Computed values

Sr2CuTaO6 (I4/m, tetragonal)
functional: r²SCAN
volume: 12.2 Å³/atom

CsNdNb2O7 (P4/mmm)
functional: r²SCAN
volume: 15.6 Å³/atom
lab value: CsNdNb2O7 (Pmc21): volume = 15.13 Å³/atom (diffraction)

MgFeF6 (P-1, triclinic)
functional: r2SCAN+U
volume: 12.0 Å³/atom

SrCu2P4 (I4/mmm)
functional: HSEsol
volume: 18.1 Å³/atom

Ba2AcBiO6 (R-3)
functional: r²SCAN
volume: 17.7 Å³/atom

CdMn3S4 (Pmn2_1, orthorhombic)
functional: r2SCAN+rVV10
volume: 22.1 Å³/atom

disilver telluride (Ag2Te) (Im-3m, cubic)
functional: GGA-PBE
volume: 91.9 Å³/atom
lab value: Ag2Te (P21/c): volume = 22.58 Å³/atom (295 K, diffraction)

Ag5SbS4 (Cmc21)
functional: r2SCAN+rVV10
volume: 20.6 Å³/atom
lab value: volume = 20.87 Å³/atom (diffraction)

tavorite LiFe(SO4)F (P-1)
functional: r2SCAN+U
volume: 11.4 Å³/atom

KNiSnO4 (C2/m, monoclinic)
functional: r²SCAN
volume: 14.4 Å³/atom

LaRhSn2 (Cmcm, orthorhombic)
functional: r²SCAN
volume: 24.3 Å³/atom

YRu2Ga2 (I4/mmm, tetragonal)
functional: r²SCAN
volume: 17.9 Å³/atom